Computed values

Q: What does TASK give for trigonal YScCu2O4 [P-3m1, no. 164] (-3.6% biaxial strain in the (0001) plane, other dimensions held)?
A: The CBM effective mass is 0.86 mₑ.

Q: What does MACE-MPA-0+D3(BJ) (machine-learned potential) give for monoclinic ordered Zr0.5Ti0.5S2 [P2/m, no. 10] (+3% biaxial strain in the (100) plane)?
A: The ΔE vs. the undeformed cell is 18.77 meV/atom and the average of the two in-plane principal stresses (tension taken as positive) is 4.660 GPa.

Q: What does PBEsol give for rhombohedral yttrium oxide [R-3c, no. 167]?
A: The ΔHf is -3.65 eV/atom.
Experimentally, Y2O3 (C) has a formation enthalpy of -1905.3 kJ/mol (298 K).

Q: What does SCAN+rVV10 give for orthorhombic Ba2AgAuIn [Pmmn, no. 59]?
A: The calculated E_gap is 0.00 eV.

Task: estimate the BEEF-vdW result for cubic FeMn [Pm-3m, no. 221].
Answer: ΔHf 0.11 eV/atom

Q: What does r²SCAN give for tetragonal ordered SnSe0.8Te0.2 [I4/mmm, no. 139]?
A: The reflectance (589 nm) is 61.75 %, the refractive index at 589 nm is 4.858, the 589 nm extinction coefficient is 4.060, the refractive index at 193 nm is 0.987 and the 193 nm extinction coefficient is 1.492.

Q: What does vdW-DF-cx give for AgNaIn2Te4 [I-42m] (remark: doubtful: it includes the strain energy of another functional's geometry)?
A: The ΔHf is -0.32 eV/atom.

Q: What does HISS give for orthorhombic ZrNbCN [Pmma, no. 51] (+1% biaxial strain in the (001) plane, other dimensions held)?
A: The DOS near EF (about ±0.2 eV) is 0.167 states/eV per atom.

Task: estimate the r²SCAN result for tetragonal Fe2CoAlC [P4/mmm, no. 123] (remark: doubtful).
Answer: atomic volume 10.8 Å^3/atom

Q: What does MS-B86bl give for BaYCu2Ge2 [P-3m1]?
A: The DOS near EF (about ±0.2 eV) is 0.425 states/eV per atom.

Task: estimate the AM05 result for AlB2-type manganese diboride (+1.12% shear strain between [1-100] and [0001]).
Answer: calculated E_gap 0.00 eV
In experiments on unstrained MnB2 (P6/mmm), the band gap is 0 eV (a metal, no gap).

Task: estimate the r²SCAN result for orthorhombic PuPt [Cmcm, no. 63].
Answer: net magnetic moment μ 2.66 μB/atom
In experiments on it, the saturation moment per atom is 0.1 μB (CrB type, approximate, magnetization).

Task: estimate the PET-MAD-S 1.6 (machine-learned potential) result for rock-salt lead sulfide (remark: without LO-TO splitting).
Answer: top zone-centre optical mode 72 cm⁻¹
When PbS (Fm-3m) is measured, the highest zone-centre phonon is 65 cm⁻¹ (at 300 K).

Task: estimate the PET-OMat-S (machine-learned potential) result for Ni2CoAl3 [P4/mmm].
Answer: ΔHf -0.63 eV/atom

Task: estimate the PET-OMat-S (machine-learned potential) result for NaBaCdAs [P4/nmm].
Answer: atomic volume 31.2 Å^3/atom

Task: estimate the r2SCAN+rVV10 result for monoclinic ordered Hf0.5Zr0.5VS2Se2 [C2/m, no. 12].
Answer: net magnetic moment μ 0.18 μB/atom